Simulation summary

- AgMg23W7TcO48 [P1]: r²SCANh theoretical band gap 1.69 eV
- PoTeO4 [P21/c], carriers: electrons: HSE06 with spin-orbit coupling where it matters, at 300 K density-of-states mass of the electrons in HSE06 1.96 mₑ
- TiSiO4 [I41/amd]: r²SCAN+U net moment 0.00 μB per atom
- CuMnS2 [C2/m], (110) surface: DFT-r2SCAN surface energy 0.39 J/m²
- CuFeO(PO4) [Pnma]: r²SCAN+U net moment 0.00 μB per atom
- Cs2ZnSnSe4 [P42/mcm]: DFT-HSE06 theoretical band gap 1.77 eV
- CuGe7V8O32 [Cm]: r²SCAN+U volume 9.6 Å³ per atom
- PdTl2 intermetallic [I4/mcm], (110)-oriented surface: DFT-r2SCAN adsorption energy of whole H2O in r2SCAN -0.24 eV
- Y2Po2O7 [Fd-3m], (111)-oriented surface: DFT-r2SCAN (remark: perhaps lowered by a distortion) surface energy 0.68 J/m²
- ordered W0.5Mo0.5O3 [P21/c], (010)-oriented surface: r²SCAN+U (remark: perhaps lowered by a distortion) surface energy 0.55 J/m²
- scandium tin nitride Sc4Sn2N3 [P-3m1]: DFT-r2SCAN energy of formation -1.50 eV per atom
- Pr7BiO8I8 [P4mm]: DFT-r2SCAN energy of formation -2.70 eV per atom
- Zn2Be8PoTe9 [Cm]: r²SCAN+rVV10 density 5.46 g/cm³, energy above competing phases 22 meV/atom, cohesive energy 3.40 eV/atom
- gadolinium ruthenium oxide Gd2RuO6 [P212121]: DFT-r2SCAN density 7.13 g/cm³, energy above competing phases 35 meV/atom, cohesive energy 6.02 eV/atom
- magnetoplumbite-type SrGa12O19: DFT-HSE06 theoretical least direct gap 3.99 eV
- thulium beryllium oxide Tm2BeO4 [Pnma], (010)-oriented surface: DFT-r2SCAN surface energy 1.36 J/m²
- titanium silver nitride Ti3Ag2N2 [R-3m], (0001)-oriented surface: DFT-r2SCAN (remark: on (0001), O next to Ag, H to Ag and Ti) energy of H2O's fragments side by side in r2SCAN 0.40 eV
- BiHfS3Cl [Pnma]: r²SCAN+rVV10 mean surface energy of the equilibrium shape 0.23 J/m², share of the equilibrium shape on its main form of face 67 %, flatness of the equilibrium shape 1.12, sphericity of the equilibrium shape 0.75, formation energy of a 5 nm particle -1.199 eV per atom
- melilite-type Ca2ZnGe2O7, (101)-oriented surface: DFT-r2SCAN ionization potential 6.17 eV
- LiTlBaMg(PO4)2(SO4) [P-3]: r²SCAN+rVV10 density 4.73 g/cm³, cohesive energy 5.07 eV/atom
- thallium gallium titanium oxide Tl9GaTi3O12 [Pm]: DFT-r2SCAN volume 19.4 Å³ per atom
- magnesium ruthenium zinc silicide MgRu30Zn4Si [P-1], (001)-oriented surface, slab: large: RPBE adsorption energy of C by RPBE 3.21 eV, adsorption energy of O by RPBE -0.60 eV, adsorption energy of C less that of O by RPBE 3.81 eV
- Fe2VO4(AsO4) [Pmmn]: r²SCAN+U theoretical band gap 2.48 eV
- ReSeS [F-43m]: r²SCAN+rVV10 theoretical band gap 0.64 eV [expt.: ReSeS (alloy, P-1): optical gap 1.39 eV (exciton peak in optical absorption)]